* monoclinic ordered Sn0.5Si0.125Ge0.375 (Cm): PBEsol minimum first-shell coordination distance d_min of Si 2.463 Å, maximum distance from Si to its first-shell neighbors 2.607 Å
* orthorhombic ordered Zr0.25Ti0.75Si (Pmm2): PET-OMAD-S (machine-learned potential) lowest optical-branch frequency at the BZ center (negative for an imaginary mode) 63.18 1/cm
* monoclinic BiSbTe3 (Cm): PBE+D3(BJ) cell volume per atom 31.7 Å3/atom
* trigonal ordered Sn0.25Ge0.75 (P3m1): r2SCAN+SOC (remark: doubtful: it includes the strain energy of another functional's geometry) E_f 0.07 eV per atom
* B2 NiAl (Pm-3m): MS2 cell volume per atom 11.7 Å3/atom; vs measured: volume = 11.96 Å³/atom (diffraction)
* SnCSi2O8 (Imm2): PBEsol cell volume per atom 9.9 Å3/atom
* rhombohedral Ca3ZnO4 (R-3m): rigid-ion Morse (force field) isotropic shear modulus μ (Hill approximation) 53.60 GPa, isotropic Young's modulus in the Voigt–Reuss–Hill (VRH) scheme 141.1 GPa, E − E(Imm2) -164.8 meV/atom, Hill-averaged Poisson ratio 0.316, longitudinal wave speed cL in a polycrystal 6.917 km/s, polycrystalline shear wave velocity 3.589 km/s
* cubic Sc3PbC (Pm-3m): r2SCAN cell volume per atom 18.9 Å3/atom
* VSnSe4, two-dimensional crystal, +1.5% biaxial strain in its plane: optB86b-vdW E_vac − EF 5.73 eV
* Ba2NbTiO6 (P4/mmm), +6.75% shear strain between [100] and [001]: PET-OMat-S (machine-learned potential) (remark: without LO-TO splitting) maximum zone-center phonon frequency (no LO-TO splitting) 610 1/cm
* rhombohedral Ga4C (R-3m): r2SCAN crystal density 6.263 g/cm3, average nearest-neighbor distance ⟨dNN⟩ 2.421 Å, cell parameter a 3.213 Å, unit-cell parameter c 25.88 Å, shortest interatomic distance involving Ga 2.151 Å
* GaP (R-3m), -0.8% biaxial strain in the (10-10) plane: GFN1-xTB (tight binding) energy relative to the unstrained structure 1.207 meV/atom, mean in-plane stress (negative in compression) -1.047 GPa
* orthorhombic WRu4Ir (Amm2), -2.4% uniaxial strain along [100]: PBEsol maximum distance from W to its first-shell neighbors 2.784 Å, strain averaged over the two transverse directions 0.682 %
* trigonal BeZnO2 (P3m1): GW (G₀W₀@PBE) theoretical band gap 4.05 eV
* V5B2Si (I4/mcm), +2% uniaxial strain along [001]: MACE-MPA-0 (machine-learned potential) energy relative to the unstrained structure 4.422 meV/atom, uniaxial tensile stress (negative in compression) 6.124 GPa
* B2 ZnY (Pm-3m): PBE DOS near EF (about ±0.2 eV) 1.128 states/eV per atom, Fermi-surface average of vF 3.048 10⁵ m/s
* rhombohedral Be3ZnSe4 (R3m): PBEsol crystal density 4.638 g/cm3, average nearest-neighbor distance ⟨dNN⟩ 2.243 Å, cell parameter a 3.719 Å, unit-cell parameter c 36.62 Å, mean distance d_avg of the 4 nearest atoms from the Se site 2.283 Å
* monoclinic ordered Hf0.5Zr0.5O2 (Pc), +1% biaxial strain in the (001) plane: PBEsol maximum distance from O to its first-shell neighbors 2.259 Å, perpendicular strain ε⊥ along the (001) normal -0.699 %
* hexagonal Ru3Ni (P-6m2), +3% biaxial strain in the (0001) plane: PET-OMat-S (machine-learned potential) energy relative to the unstrained structure 34.70 meV/atom, mean in-plane stress (negative in compression) 13.04 GPa
* orthorhombic HfGeO4 (Cmmm): HSE06 theoretical band gap 3.19 eV
* low quartz (SiO2), +2% uniaxial strain along [0001], other dimensions held: PBEsol average nearest-neighbor distance ⟨dNN⟩ 1.622 Å, minimum first-shell coordination distance d_min of O 1.622 Å, maximum distance from O to its first-shell neighbors 1.625 Å
* SiGe (Pmma), -1% biaxial strain in the (010) plane: rSCAN cell volume per atom 21.1 Å3/atom
* rhombohedral ordered Ge0.5Si2.5N4 (R-3m), +2.4% biaxial strain in the (0001) plane: GFN1-xTB (tight binding) energy relative to the unstrained structure 16.97 meV/atom, mean in-plane stress (negative in compression) 11.78 GPa
* tetragonal Y2Hf2O5Se2 (I4/mmm), at 4 GPa: PET-OMAD-S (machine-learned potential) cell volume per atom 16.3 Å3/atom